First-principles data

Within PBEsol, Co$_{4}$HfZrSi$_{2}$Ge$_{2}$ in No. 38 is found to have a density of states within about 0.4 eV of the Fermi level of 0.628 states/eV per atom and an energy of mixing from Co4HfZrSi4 and Co4HfZrGe4 in the Cmmm structure of 1.938 meV/atom. Within WC, Ti$_{4}$Mo$_{2}$AlSn in No. 166 is found to have a density of states within about 0.4 eV of the Fermi level of 0.633 states/eV per atom. Ca$_{3}$VCAs$_{2}$ in No. 187 was studied in r2SCAN, where its density of states within about 0.4 eV of the Fermi level equals 0.510 states/eV per atom, its spin polarisation near the Fermi level equals 30.01 % and its largest spin moment on one atom equals 2.092 μB. Within WC, Sb replacing Se in MnSe$_{2}$O$_{6}$ in No. 14 (25% Sb-doped) is found to have a calculated gap between filled and empty levels of 0.494 eV. Within PBEsol, the (11-20) surface of TiTaCN in R3m (7.7 Å film) is found to have a surface energy of 3.30 J/m2. A (110) slab of orthorhombic tridymite (SiO$_{2}$) in No. 20 (13.1 Å thick film) was studied in HSE06@PBE, where its ionization energy equals 7.78 eV. Measurements on SiO2 (amorphous) find an ionisation energy of 9.4 eV. Mo replacing Hf (next to 2 C and 4 N) in Hf$_{2}$CN in No. 2 (substituted fraction x = 1/16) was studied in PBEsol, where its density of states within about 0.4 eV of the Fermi level equals 0.219 states/eV per atom. Within r2SCAN+D3(BJ), Pb replacing In in a sheet of InTe (25% Pb-doped) (remark: doubtful: the k-mesh, or the interpolation on it, may be too coarse) is found to have a work function of 4.55 eV. MoSiC$_{2}$ in No. 115 was studied in PBEsol, where its bulk modulus equals 217 GPa. Within WC, the (010) surface of TiAl2 in Cmmm (6.0 Å film) is found to have a density of states within about 0.2 eV of the Fermi level of 0.430 states/eV per atom. the AlN (10$\bar{1}$0) surface (16.2 Å thick film) was studied in r2SCAN, where its electron affinity equals 2.57 eV. Experiment gives AlN (wurtzite, P63mc) an electron affinity of 1.9 eV (298 K). Within LDA, the BaNiS$_{2}$ (100) surface in No. 129 (10.8 Å thick film) is found to have a surface energy of 0.91 J/m2. the ZrMoCN (11$\bar{2}$0) surface in No. 156 (6.0 Å thick film) was studied in LDA, where its density of states within about 0.2 eV of the Fermi level equals 0.689 states/eV per atom. the InGa$_{4}$As$_{3}$Sb$_{2}$ (010) surface in No. 8 (4.2 Å thick film) was studied in PET-OMAD-S (machine-learned potential), where its surface energy equals 0.47 J/m2. the wurtzite GaAs (11$\bar{2}$0) surface (12.0 Å thick film) was studied in PBE+D3, where its electron affinity equals 3.70 eV. In the lab, GaAs (cubic, F-43m) shows an electron affinity of 4.07 eV. zinc-blende CdS was studied in PET-OMat-S (machine-learned potential), where its shear modulus (Hill average) equals 18.52 GPa, its Young's modulus (Hill average) equals 49.81 GPa, its elastic constant C11 equals 67.75 GPa, its elastic constant C12 equals 46.38 GPa, its elastic constant C44 equals 26.77 GPa and its Poisson's ratio (Hill average) equals 0.345. When CdS (P63mc) is measured, the Young's modulus is 45 GPa and the Poisson's ratio is 0.364 (isotropic average of measured elastic constants). When CdS (hexagonal, P63mc) is measured, the shear modulus is 15 GPa (293 K, polycrystal average from single-crystal data). HgSnNP in No. 156 was studied in PBE (remark: doubtful), where its shear modulus (Hill average) equals 26.43 GPa, its Young's modulus (Hill average) equals 69.71 GPa, its elastic constant C11 equals 108.7 GPa, its elastic constant C12 equals 47.79 GPa, its elastic constant C13 equals 32.35 GPa and its elastic constant C33 equals 134.2 GPa. Within PBEsol, the Nb$_{2}$C (11$\bar{2}$0) surface in No. 164 (7.8 Å thick film) is found to have a work function of 3.44 eV. A neutral Si vacancy (next to 2 Si and 2 Sn) in SnSi$_{2}$ in No. 8 (supercell size: 30 atoms) was studied in PBE, where its mean outward shift of the defect site's first shell of neighbours equals -0.125 Å and its largest shift of a host atom equals 0.361 Å. Within PBEsol, In$_{3}$Al$_{2}$GaN$_{6}$ in No. 157 is found to have a bulk modulus of 159 GPa. Within PBEsol, ordered CoGe$_{0.25}$Si$_{0.75}$ in No. 146 is found to have a lattice constant a of 6.250 Å and a lattice constant c of 7.705 Å. Ta$_{2}$Nb$_{2}$CN$_{3}$ in No. 12 was studied in PBE, where its density of states within about 0.2 eV of the Fermi level equals 0.303 states/eV per atom. Within r2SCAN+D3(BJ), an atomically thin sheet of GaSe in No. 12 (1 ML) is found to have an ionization energy of 5.52 eV. In the lab, GaSe (P-6m2) shows an ionisation energy of 5.4 eV (ultraviolet photoemission in ultrahigh vacuum). A neutral In-on-Ga antisite defect (site 2 of 2) in InGa$_{2}$AlO$_{6}$ in No. 8 (supercell size: 30 atoms, reference: pure elements) was studied in PBE, where its formation energy equals 1.34 eV.